Computed values

compound & space group & case & theory & volume [Å³/atom] & expt. \\
\hline
Ga$_2$Al$_2$B$_3$As$_7$ & I$\bar{4}$m2 & - & PBEsol & 19 & - \\
In$_3$PAs$_2$ & P3m1 & - & GFN1-xTB (tight binding) & 28 & - \\
Al$_2$B$_4$N$_5$P & Cm & 0.5 GPa & r2SCAN+rVV10 & 12 & - \\
zinc-blende CuCl & - & - & PBE & 20 & volume 19.90 Å³/atom (diffraction) \\